Simulation summary

Ta$_{2}$Mo (C2/m, no. 12) by DFT-PBEsol (remark: doubtful: it relaxed to a cell whose proportions differ from the given one's by over 8%) → volume 17 Å³/atom
ordered In$_{0.5}$Ga$_{0.5}$Ni (P4/mmm, no. 123) by vdW-DF2 → lowest optical phonon at the zone centre (negative if imaginary) 71.35 cm⁻¹
Gd$_{3}$CsNa$_{2}$S$_{6}$ (C2/m, no. 12) by DFT-HSE06 (remark: without LO-TO splitting) → highest zone-center phonon frequency 280 cm-1
LaAlGe (P6/mmm, no. 191), with the lattice vectors of LaGaGe by DFT-PBEsol → resistivity from phonons at 300 K (in the basal plane) 44.71 μΩ cm, resistivity from phonons at 300 K (along c) 57.52 μΩ cm, electron-phonon coupling constant λ 0.434, electrons' mean free path at 300 K 6.396 nm; vs measured: unstrained LaAlGe (body-centred tetragonal, LaPtSi type, I41md): resistivity 68 μΩ cm (single crystal, 300 K)
NaAuS$_{2}$ (P4/mbm, no. 127) by vdW-DF (remark: doubtful: it includes the strain energy of another functional's geometry) → formation energy -0.5 eV/atom
Cu2CdSiSe4 (Pmn21), +1% uniaxial strain along [100] by PET-OMat-S (machine-learned potential) → lowest optical phonon at the zone centre (negative if imaginary) 30.61 cm⁻¹
Hg2Ga2O5 (R3m) by DFT-PBEsol → bulk modulus 141 GPa
Y$_{3}$Sc$_{2}$InN$_{6}$ (C2/m, no. 12) by DFT-PBEsol (remark: doubtful) → mean electron effective mass 0.30 m_e
CaMgAu$_{2}$ (P4/mmm, no. 123), +2.4% shear deformation between [100] and [001] by DFT-PBEsol (remark: without LO-TO splitting) → highest zone-center phonon frequency 248 cm-1
cubic perovskite BaSiO$_{3}$ by MACE-MPA-0 (machine-learned potential) → longitudinal speed of sound in a polycrystal 7.100 km/s, transverse speed of sound in a polycrystal 4.020 km/s, elastic Debye temperature 592.1 K
Na2BeGeSe3S (P1), +0.75% biaxial strain in the (001) plane by DFT-PBEsol → energy relative to the unstrained cell 0.571 meV/atom, mean in-plane stress, positive in tension 0.525 GPa
ordered Sc$_{0.5}$Al$_{0.5}$N (R$\bar{3}$m, no. 166), -2.4% strain along [11$\bar{2}$0], no Poisson relaxation by DFT-r2SCAN → energy relative to the unstrained cell 9.366 meV/atom, uniaxial stress, positive in tension -12.63 GPa